triclinic Rb$_{2}$In$_{2}$B$_{2}$P$_{4}$O$_{18}$H$_{2}$ (space group P-1) by r²SCAN → volume 12.4 Å³ per atom
tetragonal W$_{3}$Nb$_{2}$ (space group I4/mmm) by r²SCAN → volume 16.6 Å³ per atom
tetragonal Ga$_{7}$ScAg$_{16}$B$_{8}$Se$_{32}$ (space group I-4) by HSE → volume 22.3 Å³ per atom
orthorhombic HfSe$_{5}$ (space group Cmcm) by r2SCAN+D4 → volume 26.3 Å³ per atom
Hf7Zr8ReO32 (space group I-42m) by r²SCAN → volume 11.1 Å³ per atom
Ti24Ge8C17 (space group P-6m2), no spin by r²SCAN → volume 12.2 Å³ per atom
BiSb15Br48 (space group Cm) by HSE06+D3 → volume 31.9 Å³ per atom
Bi8NiAl7(BO3)16 (space group C2) by r²SCAN → volume 13.5 Å³ per atom
orthorhombic SnZrO$_{3}$ (space group Amm2) by r2SCAN+rVV10 → volume 14.4 Å³ per atom
tetragonal ZnLaSbO (space group P4/nmm) by HSE → volume 21.5 Å³ per atom
orthorhombic FeSrNaF$_{6}$ (space group P2$_{1}$2$_{1}$2$_{1}$) by GGA-PBEsol → volume 14.5 Å³ per atom; vs experiment: volume = 14.51 Å³/atom (diffraction)
monoclinic WO2 (space group P21/c) by r2SCAN+U → volume 11.4 Å³ per atom; vs experiment: volume = 11.09 Å³/atom (diffraction)